- CaLa<sub>2</sub>SnO<sub>6</sub> (R3, rhombohedral): LDA average volume per atom 14.0 Å³ per atom
- InTe (Immm): r²SCAN+rVV10 average volume per atom 29.5 Å³ per atom; vs expt.: InTe (Fm-3m): volume = 29.22 Å³/atom (diffraction)
- A15 V<sub>3</sub>Al, +0.75% uniaxial strain parallel to [110]: r2SCAN average volume per atom 13.7 Å³ per atom
- stannite-type Cu<sub>2</sub>ZnSnSe<sub>4</sub>, under biaxial strain of +1% in the (110) plane: r²SCAN+D3(BJ) average volume per atom 23.0 Å³ per atom; vs expt.: unstrained Cu2ZnSnSe4 (I-42m): volume = 22.93 Å³/atom (diffraction)
- Sc<sub>2</sub>CdGa (Fm-3m, cubic): HSE06 average volume per atom 20.3 Å³ per atom
- Ti<sub>3</sub>WCu<sub>2</sub> (P4/mmm, tetragonal): PET-MAD-S 1.6 (machine-learned potential) average volume per atom 14.8 Å³ per atom
- Hg<sub>2</sub>Zn<sub>3</sub>S<sub>4</sub>Se (I-4m2, tetragonal): PBEsol average volume per atom 22.1 Å³ per atom
- CuMg<sub>2</sub>AlS<sub>4</sub> (I-4, tetragonal): PET-OMAD-S (machine-learned potential) average volume per atom 20.2 Å³ per atom
- ScAl3N4 (Pm), +3% biaxial strain in the (100) plane: r2SCAN average volume per atom 11.6 Å³ per atom
- Zr<sub>2</sub>S<sub>2</sub>SeTe (P3m1, trigonal): LDA average volume per atom 23.3 Å³ per atom
- Au, +1.5% uniaxial strain parallel to [111]: PBEsol average volume per atom 17.1 Å³ per atom; vs expt.: unstrained Au (Fm-3m): volume = 16.88 Å³/atom (293 K, diffraction)
- MgAs<sub>2</sub> (I4<sub>1</sub>22, tetragonal), at 3 gigapascals: PET-MAD-S 1.6 (machine-learned potential) average volume per atom 22.8 Å³ per atom
- Al<sub>2</sub>AsSb (P3m1, trigonal), at 0.5 gigapascals: SCAN average volume per atom 25.8 Å³ per atom
- Pd<sub>3</sub>In (Pm-3m, cubic): mBEEF average volume per atom 15.8 Å³ per atom
- Na<sub>2</sub>LiSb (P6<sub>3</sub>/mmc, hexagonal): vdW-DF3-opt1 average volume per atom 25.2 Å³ per atom
- Rb<sub>2</sub>SeI<sub>4</sub> (I4/mmm, tetragonal): PBEsol average volume per atom 45.1 Å³ per atom
- Cs<sub>2</sub>HgFBr<sub>3</sub> (Immm, orthorhombic): PET-MAD-S 1.6 (machine-learned potential) average volume per atom 35.0 Å³ per atom
- Nb3W3Ge2Si (P-62m): HSE06 average volume per atom 15.6 Å³ per atom
- TaV<sub>3</sub>P<sub>2</sub> (I4mm, tetragonal): r2SCAN average volume per atom 13.4 Å³ per atom
- ZrNiCuAl (P-3m1, trigonal): LDA average volume per atom 14.3 Å³ per atom
- HfTiSi (P-62m, hexagonal): PBEsol average volume per atom 16.8 Å³ per atom
- Pt<sub>3</sub>In (R-3m, rhombohedral): LDA average volume per atom 15.7 Å³ per atom; vs expt.: Pt3In (Pm-3m): volume = 15.86 Å³/atom (diffraction)
- Hf2Cr3Mn (R-3m), +3.6% uniaxial strain along [11-20]: r2SCAN average volume per atom 14.6 Å³ per atom
- Cd<sub>2</sub>GeSiAs<sub>4</sub> (I-4, tetragonal), at 6 gigapascals: LDA average volume per atom 22.1 Å³ per atom
- CuAl7 (C2/m): r2SCAN average volume per atom 15.3 Å³ per atom
- PbGe<sub>7</sub> (P3m1, trigonal): PET-MAD-S 1.6 (machine-learned potential) average volume per atom 25.3 Å³ per atom
- KNa<sub>2</sub>TlCl<sub>4</sub> (P2/m, monoclinic): r2SCAN average volume per atom 26.9 Å³ per atom
- Ta4W (R-3m): HSE03 average volume per atom 17.6 Å³ per atom
- Ga<sub>2</sub>Al<sub>4</sub>N<sub>3</sub>P<sub>3</sub> (Cm, monoclinic): PBEsol average volume per atom 15.0 Å³ per atom
- Li<sub>2</sub>HfI<sub>6</sub> (R-3, rhombohedral): HSE06+D3 average volume per atom 35.0 Å³ per atom
- TiWS<sub>2</sub>Te<sub>2</sub> (P-6m2, hexagonal), +2% uniaxial strain parallel to [11-20]: optPBE-vdW average volume per atom 23.5 Å³ per atom
- wolframite-type MgWO<sub>4</sub> (P2/c, monoclinic), under biaxial strain of -2% in the (001) plane: PET-OMAD-S (machine-learned potential) average volume per atom 10.7 Å³ per atom; vs expt.: unstrained MgWO4 (P2/c): volume = 11.00 Å³/atom (diffraction)